Calculated properties

Compound, Space group, Case, Functional, Result, experiment
Ag5LaF8, "I-4m2, tetragonal", -, HSE, formation enthalpy -1.99 eV/atom, -
ZnAl2Te4 (zinc aluminum telluride), "P-42m, tetragonal", -, r²SCAN, volumetric mass density 4.853 g/cm^3; nearest-neighbor distance averaged over all atoms 2.647 Å; lattice constant a 5.943 Å; cell parameter along the c axis 6.100 Å; mean bond length between the Te site and its 3 nearest neighbours 2.650 Å, ZnAl2Te4 (phase not stated): density = 4.95 g/cm³ (defect chalcopyrite structure uncertain)
Bi3Nb2Ta, "I41md, tetragonal", -, GGA-PBEsol, bulk modulus 123 GPa, -
ZnIr2Zr, "P4/mmm, tetragonal", (110) in-plane biaxial strain of -1.5%, r²SCAN, lattice constant a 4.166 Å; cell parameter along the c axis 3.511 Å; volumetric mass density 14.74 g/cm^3; nearest-neighbor distance averaged over all atoms 2.724 Å; shortest bond length from Zr to its first coordination sphere 2.724 Å; first-shell Zr bond distance (max.) 2.986 Å, -
AlSiS, "R-3m, rhombohedral", (0001) in-plane biaxial strain of -0.75%, LDA, theoretical lowest direct band-gap energy E_dir 1.240 eV, -
AuCa2As, "Fm-3m, cubic", -, PET-OMat-S (machine-learned potential), atomic volume 24.2 Å3/atom, -
BaSr2La4O9, R3, -, r²SCAN, electron band mass 0.59 m₀, -
MgCa3, "Pm-3m, cubic", -, r²SCAN, DOS within ~0.2 eV of EF 1.056 states/eV per atom; average Fermi velocity 3.720 10⁵ m/s, -
CdScAsSe, R3m, on the lattice of CdYAsSe, TPSS, theoretical lowest direct band-gap energy E_dir 1.733 eV, -
Mg3CdSTe3, R3m, on the lattice of Mg3ZnSTe3, r²SCAN, total (electronic + ionic) dielectric constant 7.6, -
LuH2Cl, "R-3m, rhombohedral", in the unit cell of LuH2Br, rVV10, softest optical mode frequency at q = 0 (negative if unstable) 46.01 1/cm, -
bcc vanadium metal, -, initial symmetry R-3m, GGA-PBEsol, atomic volume 13.0 Å3/atom, volume = 13.83 Å³/atom (diffraction)
SnGeSiO6, "P312, trigonal", -, SOGGA11, softest optical mode frequency at q = 0 (negative if unstable) 199.7 1/cm, -
Be3HgS2Se2, "Pmm2, orthorhombic", (001) in-plane biaxial strain of -1.6%, r²SCAN, first-shell Se bond distance (max.) 2.234 Å; lattice strain perpendicular to the (001) planes 1.401 %, -
CuC4N2H4Cl2, C2/m, -, vdW-DF, net magnetization 0.08 μB per atom, -
AgZnCl3, Cmc21, -, r2SCAN+D3(BJ), electron band mass 0.37 m₀, -